Simulation summary

According to PET-OMAD-S (machine-learned potential), MgHg<sub>3</sub>S<sub>2</sub>Te<sub>2</sub> (Amm2) (constrained to the CdHg<sub>3</sub>S<sub>2</sub>Te<sub>2</sub> lattice) (remark: without LO-TO splitting) has a highest Γ-point phonon frequency of 293 cm⁻¹.
At the DFT-HSE06 level, magnesium vanadium oxide (MgVO<sub>3</sub>) (Cmcm) (uniaxial [001] strain of -1%) (remark: without LO-TO splitting) shows a highest Γ-point phonon frequency of 1020 cm⁻¹.
According to DFT-PBEsol, Ti5Ir (Cmmm) (remark: without LO-TO splitting) has a highest Γ-point phonon frequency of 278 cm⁻¹.
According to DFT-r2SCAN, MgHg2MnTe4 (P-4m2) (remark: not the ground state; without LO-TO splitting) has a highest Γ-point phonon frequency of 264 cm⁻¹.
At the MACE-MPA-0 (machine-learned potential) level, cubic antiperovskite La<sub>3</sub>AlN (remark: without LO-TO splitting) shows a highest Γ-point phonon frequency of 206 cm⁻¹.
According to DFT-PBEsol, cadmium sulfide (CdS) (I4/m) (remark: without LO-TO splitting) has a highest Γ-point phonon frequency of 341 cm⁻¹. Experimentally, CdS (F-43m) has a highest zone-centre phonon of 246 cm⁻¹ (film, 4.1 nm, 100 K, in situ resonant Raman).
According to DFT (LDA), MgTiNi<sub>2</sub> intermetallic (Fm-3m) (remark: without LO-TO splitting) has a highest Γ-point phonon frequency of 345 cm⁻¹.
At the DFT-PBEsol level, CuIn<sub>2</sub>AsSe<sub>2</sub> (I-4m2) (remark: without LO-TO splitting) shows a highest Γ-point phonon frequency of 219 cm⁻¹.
At the MACE-MPA-0 (machine-learned potential) level, Ir<sub>2</sub>NiAgAl<sub>4</sub> intermetallic (Cmmm) (remark: without LO-TO splitting) shows a highest Γ-point phonon frequency of 354 cm⁻¹.
At the DFT-PBEsol level, Mg<sub>2</sub>Zn<sub>3</sub>S<sub>4</sub>Te (R3m) (ε<sub>biax</sub> = -1.5% in the (0001) plane) (remark: doubtful: differences from other cells or methods may come from unequal k-meshes, smearings or other settings; without LO-TO splitting) shows a highest Γ-point phonon frequency of 387 cm⁻¹.
At the rVV10 level, lithium yttrium chloride (LiYCl<sub>4</sub>) (C2/m) (uniaxial [010] strain of +2%) (remark: without LO-TO splitting) shows a highest Γ-point phonon frequency of 298 cm⁻¹.
At the DFT-r2SCAN level, Nb2CrMn (Fm-3m) (remark: without LO-TO splitting) shows a highest Γ-point phonon frequency of 270 cm⁻¹.
According to MACE-MPA-0 (machine-learned potential), LiZn2GaSe4 (I-42m) (remark: without LO-TO splitting) has a highest Γ-point phonon frequency of 363 cm⁻¹.
At the DFT-r2SCAN level, Cd2Hg2SeTe3 (Pmm2) (remark: without LO-TO splitting) shows a highest Γ-point phonon frequency of 163 cm⁻¹.
According to DFT-PBEsol, nickel boride (Ni<sub>2</sub>B) (I4/mcm) (pressure: 8 GPa) (remark: without LO-TO splitting) has a highest Γ-point phonon frequency of 526 cm⁻¹.
At the DFT-HSE06 level, SrHfP2 (R-3m) (remark: without LO-TO splitting) shows a highest Γ-point phonon frequency of 330 cm⁻¹.